DFT results

SiSe [Pmna] / G0W0 with spin-orbit coupling / calculated bandgap 1.7 eV
SrRuP [P4/nmm, #129] / r2SCAN+rVV10 / calculated bandgap 0.0 eV
Ba2HgO3 [R-3m] / hybrid DFT (HSE06) / calculated bandgap 3.5 eV
MgGeO₃ ilmenite / DD-RSH-CAM with spin-orbit coupling / calculated bandgap 7.7 eV; vs measured: MgGeO3 (Pbca): optical gap 5.68 eV (polycrystal, 295 K, diffuse reflectance)
Bi₂SiSe₄ [R3̄m, #166] / hybrid DFT (HSE06) / calculated bandgap 0.6 eV
Cs₄MgCl₆ [R3̄c, #167] / DFT (r2SCAN) / calculated bandgap 5.3 eV
Bi2SeS2 [Pnma] / r2SCAN+rVV10 / calculated bandgap 1.4 eV
NaHf₅N₆ [C2/m, #12] / DFT (r2SCAN) / calculated bandgap 0.0 eV
CaMg₆Zn₂ [P3̄1m, #162] / DFT (r2SCAN) / calculated bandgap 0.0 eV
AuBr₃ [P2₁/c, #14] / hybrid DFT (HSE06) / calculated bandgap 1.6 eV
Cs₄MgBr₆ [R3̄c, #167] / DD-RSH-CAM with spin-orbit coupling / calculated bandgap 7.0 eV
SnSi₅₃ [F4̄3m, #216] / hybrid DFT (HSE06) / calculated bandgap 1.1 eV
BaInBi [P3m1, #156] / HSE06 with spin-orbit coupling / calculated bandgap 0.3 eV
Ca₂MgBi₂ [Cmc2₁, #36] / HSEsol / calculated bandgap 0.7 eV
SrSiTeO6 [P312] / hybrid DFT (HSE06) / calculated bandgap 5.5 eV
Pb₁₆AuZr₁₅O₄₈ [P1, #1] / hybrid DFT (HSE06) / calculated bandgap 2.0 eV
Mg2AsN3 [Cmc21] / hybrid DFT (HSE06) / calculated bandgap 4.2 eV
Zr12Al8N3 [R32] / DFT (r2SCAN) / calculated bandgap 0.0 eV
Sb₂S₃ [Pnma, #62] / HSE06+D3 / calculated bandgap 1.7 eV; vs measured: band gap 1.7 eV (orthorhombic, 300 K)
BiSnSe₂Br [Pnma, #62] / r2SCAN+rVV10 / calculated bandgap 1.1 eV
ordered Hg₀.₂Cd₀.₈Te [R3m, #160], start: HSE06 / GW (G0W0 from HSE06) / calculated bandgap 1.3 eV; vs measured: Hg0.2Cd0.8Te (alloy, F-43m): band gap 1.05 eV (300 K, optical transmission)
Ti₃SnO₈ [Cmmm, #65] / hybrid DFT (HSE06) / calculated bandgap 3.4 eV
CuAl₂S₄ [Fd3̄m, #227] / hybrid DFT (HSE06) / calculated bandgap 0.0 eV
TiSnO₄ [P4̄2₁m, #113] / an optimally tuned hybrid with spin-orbit coupling / calculated bandgap 3.9 eV
HfTa₂C₂ [R3̄m, #166] / DFT (r2SCAN) / calculated bandgap 0.0 eV
Sr₁₄Sn₃As₁₂ [R3, #146] / hybrid DFT (HSE06) / calculated bandgap 1.5 eV
Ba₅Ga₆O₁₄ [Cmc2₁, #36] / hybrid DFT (HSE06) / calculated bandgap 4.6 eV
ZnGeO3 [Pnma] / evGW0 / calculated bandgap 4.8 eV
Ba₃Zn₅In₂O₁₁ [F4̄3m, #216] / G0W0 with spin-orbit coupling / calculated bandgap 3.8 eV
Mg₂VO₃ [C2/m, #12] / hybrid DFT (HSE06) / calculated bandgap 3.4 eV
TiSnS₃ [Pnma, #62] / HSE06+D3 / calculated bandgap 0.6 eV
CdGeN2 [Pna21] / QSGW / calculated bandgap 3.0 eV